Computed values

Compound & Space group & System & Functional & Remark & V/N [Å³ per atom] & measured \\
\hline
ordered Al$_{0.75}$In$_{0.25}$N & Cm & +1.5% uniaxial strain along [010] & r2SCAN & - & 11.7 & - \\
ordered CdS$_{0.6}$Se$_{0.4}$ & Cm & -1.5% biaxial strain in the (001) plane & PBE & - & 27.1 & - \\
Ga$_4$SiO$_8$ & C2/m & - & PBE & - & 11.0 & - \\
ordered InGa$_{0.5}$Al$_{0.5}$S$_3$ & R3 & R3 order with 25% unlike pairs & PBEsol & - & 19.6 & - \\
ordered Ga$_{0.5}$Al$_{0.5}$P & R3m & +1.2% biaxial strain in the (0001) plane & PET-OMAD-S (machine-learned potential) & - & 20.7 & - \\
CuZnO$_2$ & P3m1 & - & PBE+D3(BJ) & - & 11.8 & - \\
Ta$_2$NbW$_2$C$_5$ & R$\bar{3}$m & at 10 GPa & MS2 & - & 10.5 & - \\
ordered LiTa$_{0.5}$Nb$_{0.5}$PCl & P$\bar{6}$m2 & - & PBE+D3(BJ) & - & 16.3 & - \\
CSi$_3$ & Pmn2$_1$ & - & LDA & - & 14.3 & - \\
CsCu$_2$Br$_3$ & Cmcm & - & PBE+D3 & doubtful: it relaxed to a cell whose proportions differ from the given one's by over 8% & 29.3 & volume 29.52 Å³/atom (diffraction) \\
Mn$_6$Ga$_2$CN & P4/mmm & -2.25% uniaxial strain along [001] & PET-OMat-S (machine-learned potential) & - & 10.8 & - \\
WSeO$_6$ & P4/mmm & at 3 GPa & vdW-DF-cx & - & 12.4 & - \\
SnGe$_2$O$_6$ & C222 & at 4 GPa & rigid-ion Morse (force field) & - & 18.5 & - \\
TaAl$_5$ & R$\bar{3}$c & +0.75% uniaxial strain along [0001] & PET-OMat-S (machine-learned potential) & - & 16.4 & - \\
ordered Hf$_{0.25}$Zr$_{0.75}$Se$_2$ & P1 & - & GFN1-xTB (tight binding) & - & 23.7 & - \\
palladium antimonide (PdSb) & Fm$\bar{3}$m & - & MACE-MPA-0 (machine-learned potential) & - & 21.5 & PdSb (P63/mmc): volume 20.10 Å³/atom (diffraction) \\